According to DFT-r2SCAN, ZrTe3 (P21/m) has a density of 6.40 g/cm³, an energy above competing phases of 3 meV/atom, a cohesive energy of 3.95 eV/atom and a states at Fermi level of 0.29 per eV per atom. Experiment gives it a density of 6970 kg/m³. According to r2SCAN+rVV10, orthorhombic SCl4 (Cmmm, No. 65) has a formation energy of -0.1 eV per atom. At the DFT-HSE06 level, orthorhombic Cd3Te3O8Cl2 (P21212, No. 18) shows a calculated band gap of 3.5 eV. At the PBEsol, from the optical spectrum level, PdHg2 (Fm-3m) (wavelength: 633, thickness: 10) shows a plasma energy of the free electrons of 6.87 eV. At the DFT-r2SCAN level, Ti3SnH (P4/mmm) shows a volume of 15 Å³ per atom. According to anisotropic Eliashberg theory in r2SCAN, tetragonal ThBiSb (I4/mmm, No. 139) has a superconducting temperature by anisotropic Eliashberg theory in r2SCAN of 0.0 K. According to DFT-r2SCAN, Mg3In2N (P-3m1) has a phonon-limited resistivity at 300 K along the best direction of 13.67 μΩ cm, a ratio of the highest to the lowest resistivity by direction of 13.16, a phonon-limited resistivity at 77 K by Ziman's formula in r2SCAN of 4.09 μΩ cm, a rise of the phonon-limited resistivity with temperature at 300 K in r2SCAN of 0.349 % per K, a Drude lifetime of the electrons at 300 K in r2SCAN of 9.9 fs and a plasma energy in r2SCAN of 5.01 eV. According to DFT-r2SCAN, trigonal Ac2GeF2 (P-3m1, No. 164) has an electronic permittivity by r2SCAN of 8.47. According to r2SCAN, averaged at 300 K, rhombohedral MgAl2Te2S2 (R-3m, No. 166) has a mean hole mass of 1.07 mₑ. At the r2SCAN+rVV10 level, rhombohedral ordered Cs0.2Rb0.6Na0.2H (R3m, No. 160) shows a magnetic moment of 0.0 μB per atom. At the HSE06 with spin-orbit coupling level, trigonal TlGe3TeBr5 (P3m1, No. 156) shows a share of the conduction edge's spins on one axis in HSE06 of 50 %, a spin splitting at the conduction edge in HSE06 of 0.000 meV, a band gap with spin-orbit coupling in HSE06 of 0.46 eV, a spin splitting at the valence edge in HSE06 of 201 meV, a Rashba coefficient of the conduction edge in HSE06 of 0.12 eV Å and an overall share of the conduction edge's spins on one axis in HSE06 of 50 %. According to r2SCAN, from the optical spectrum, cubic NbN (Fm-3m, No. 225) has a plasma energy of the free electrons of 10.01 eV. When NbN (Fm-3m) is measured, the plasma energy is 7.17 eV (film, 295 K, Drude-Lorentz fit to published optical spectra).